Simulation summary

beryllium ruthenium silicide (BeRuSi) in I4mm
functional: PBEsol
remark: without LO-TO splitting
highest zone-center phonon frequency: 556 cm-1

CdNaCO3F in P-6m2
functional: PBEsol+D3(BJ)
volume: 13 Å³/atom

strontium chloride (SrCl2) in R-3m
functional: PBE0
theoretical smallest direct gap: 7.153 eV
experiment: SrCl2 (Fm-3m): band gap = 7.5 eV

barium ruthenium cobalt oxide (BaRuCoO6) in P-31m
functional: PET-OMat-S (machine-learned potential)
elastic constant C44: 19.49 GPa
Poisson's ratio (Hill average): 0.348
longitudinal speed of sound in a polycrystal: 4.746 km/s
transverse speed of sound in a polycrystal: 2.291 km/s
elastic Debye temperature: 314.0 K

ordered Si2.5Sn1.5C in Cm, +1% axial strain in the [010] direction
functional: BEEF-vdW
density of states within about 0.2 eV of the Fermi level: 0.215 states/eV per atom

SrMnP in P4/nmm, at 3 GPa
functional: PBEsol+SOC
density of states within about 0.2 eV of the Fermi level: 0.617 states/eV per atom
largest spin moment on one atom: 1.546 μB
largest orbital moment on one atom, in size: 0.021 μB

infinite-layer SrCuO2 in P4/mmm, +1.5% uniaxial strain along [001]
functional: r²SCAN
volume: 13 Å³/atom

C10H8ClN3 in P-1
functional: HSE06+D3(BJ)
remark: without LO-TO splitting
highest zone-center phonon frequency: 3316 cm-1

strontium scandium hafnium oxide (SrSc2HfO6) in P4/mmm
functional: GW (G0W0 from PBEsol)
theoretical smallest direct gap: 2.835 eV

lithium strontium silver phosphide (LiSr2AgP2) in P-6m2
functional: SevenNet-0 (machine-learned potential)
remark: without LO-TO splitting
highest zone-center phonon frequency: 391 cm-1

Ti-Nb compound TiNb4 in I4/m, under 6 GPa
functional: SCAN
theoretical band gap: 0.0 eV

ordered Ba3Sn0.5Si0.5O in P4/mmm
functional: PBEsol
volume: 30 Å³/atom

Mg-Ir-Sn compound MgIr2Sn2 in P-3m1
functional: SevenNet-l3i5 (machine-learned potential)
elastic constant C44: 30.21 GPa
Poisson's ratio (Hill average): 0.370
longitudinal speed of sound in a polycrystal: 3.889 km/s
transverse speed of sound in a polycrystal: 1.766 km/s
elastic Debye temperature: 220.2 K

Ni-Rh compound Ni4Rh in I4/m
functional: r²SCAN
volume: 11 Å³/atom

Mo2Co5NiAl4 in I4/mmm
functional: r²SCAN
formation energy: -0.3 eV/atom

Co-Ni-Pt compound CoNiPt2 in Pmm2
functional: PBEsol+DMFT
largest lasting moment of a d shell in the paramagnet: 1.298 μB
largest instantaneous moment of a d shell: 1.806 μB
mass enhancement of the quasiparticles: 2.373

Fe-Pt-Ni-Pd compound FePt4Ni2Pd in Pm, in the FeCo4Ni2Pd lattice
functional: r²SCAN
density of states within about 0.2 eV of the Fermi level: 0.785 states/eV per atom
spin polarisation near the Fermi level: -42.66 %
largest spin moment on one atom: 3.000 μB

Al2MgGeO6 in R-3
functional: PBEsol
theoretical band gap: 4.6 eV

Ga3Al3S6TeSe2 in Cm, biaxially strained by +2% in the (001) plane
functional: r²SCAN+rVV10
theoretical band gap: 1.0 eV

Y2NBi in P4/nmm
functional: PBEsol
volume: 23 Å³/atom

cesium iron fluoride (Cs2FeF6) in P-3m1, ferromagnetic
functional: r²SCAN
net magnetic moment: 0.4 μB/atom

AsS2 in C2/m
functional: M06-SX
theoretical band gap: 1.9 eV

MnFe2Si in Fm-3m, +3% biaxial strain in the (001) plane, other dimensions held
functional: LDA
theoretical band gap: 0.0 eV

CdI2-type SiS2, under 4 GPa
functional: HSE06+D3
volume: 16 Å³/atom
experiment: SiS2 (I-42d) at ambient pressure: volume = 21.34 Å³/atom (diffraction)